Calculated properties

GGA-PBEsol run on RhNiCu2 [R-3m] finished: cell volume per atom = 11.8 Å3/atom
GGA-PBEsol run on triclinic Cu4Al4Te3SeS4 [P1, no. 1] finished: cell volume per atom = 21.5 Å3/atom
HSEsol run on orthorhombic La2Zr2BiSb [Fmm2, no. 42] finished: cell volume per atom = 27.8 Å3/atom
SCAN+rVV10 run on orthorhombic CdAlInO4 [Imma, no. 74] finished: cell volume per atom = 12.0 Å3/atom
rVV10 run on monoclinic InSbS [C2/m, no. 12] finished: cell volume per atom = 30.2 Å3/atom
HSE run on orthorhombic VMoNi14 [Imm2, no. 44] finished: cell volume per atom = 10.8 Å3/atom
PET-MAD-S 1.6 (machine-learned potential) run on orthorhombic Mg2AuAl [Fmmm, no. 69] finished: cell volume per atom = 17.7 Å3/atom
r²SCAN run on AgAlSe2 [P3m1] finished: cell volume per atom = 21.4 Å3/atom [observed: AgAlSe2 (I-42d): volume 23.83 Å³/atom (diffraction)]
r²SCAN+D3(BJ) run on monoclinic Ir2CuZn3 [P2/m, no. 10] finished: cell volume per atom = 13.0 Å3/atom
GGA-PBEsol run on monoclinic Rh4NiZn [C2/m, no. 12] finished: cell volume per atom = 13.0 Å3/atom
GGA-PBEsol run on monoclinic Ag2ZnSi2 [C2/m, no. 12] finished: cell volume per atom = 17.4 Å3/atom
r²SCAN run on rhombohedral SrSbO3 [R3, no. 146] finished: cell volume per atom = 15.4 Å3/atom
GGA-PBEsol run on tetragonal Ti2VIr3 [P4/mmm, no. 123] finished: cell volume per atom = 14.2 Å3/atom
r²SCAN run on monoclinic SrPO3F (strontium monofluorophosphate) [P21/c, no. 14] finished: cell volume per atom = 13.6 Å3/atom
vdW-DF2 run on rhombohedral NiGaSn2O6 [R3, no. 146] finished: cell volume per atom = 12.6 Å3/atom
PET-OMat-S (machine-learned potential) run on monoclinic Nb2Al3 [C2/m, no. 12] finished: cell volume per atom = 16.8 Å3/atom
PET-OMat-S (machine-learned potential) run on rhombohedral La8As3NS3 [R-3m, no. 166] finished: cell volume per atom = 28.2 Å3/atom
GGA-PBEsol run on tetragonal ZnTe (zinc telluride) [P42/mnm, no. 136] finished: cell volume per atom = 29.4 Å3/atom [observed: ZnTe (F-43m): volume 28.22 Å³/atom (diffraction)]
r²SCAN run on monoclinic RuBiAs [P21/c, no. 14] finished: cell volume per atom = 21.2 Å3/atom
r²SCAN+D3(BJ) run on tetragonal Sc3PdGa2 [P4/mmm, no. 123] finished: cell volume per atom = 18.0 Å3/atom
r²SCAN run on monoclinic MgRuO4 [P21/c, no. 14] finished: cell volume per atom = 10.6 Å3/atom
GGA-PBEsol run on cubic ordered SrTe0.25S0.75 [Pm-3m, no. 221] finished: cell volume per atom = 29.3 Å3/atom
r²SCAN run on rhombohedral SrAuAg2 [R3m, no. 160] finished: cell volume per atom = 24.6 Å3/atom
r²SCAN run on rhombohedral Ta2NbWC3 [R3m, no. 160] finished: cell volume per atom = 12.0 Å3/atom
r²SCAN run on Ba2TiSnO6 [Fm-3m] finished: cell volume per atom = 13.4 Å3/atom
GGA-PBEsol run on monoclinic Na2US3 [C2/m, no. 12] finished: cell volume per atom = 22.2 Å3/atom
LDA run on hcp indium finished: cell volume per atom = 24.7 Å3/atom [observed: In (I4/mmm): volume 26.14 Å³/atom (diffraction)]
r²SCAN run on tetragonal Ta16Cu2Au2Al3Ga [I422, no. 97] finished: cell volume per atom = 17.0 Å3/atom
LDA run on hexagonal LaYO3 (lanthanum yttrium oxide) [P-6m2, no. 187] finished: cell volume per atom = 19.7 Å3/atom
GGA-PBEsol run on orthorhombic ordered HgSe0.5Te0.5 [Pmn21, no. 31] finished: cell volume per atom = 31.7 Å3/atom
GGA-PBEsol run on PbTi2O5 [Pmmn] finished: cell volume per atom = 13.7 Å3/atom
GGA-PBEsol run on monoclinic Zn3Se2Te [Cc, no. 9] finished: cell volume per atom = 24.1 Å3/atom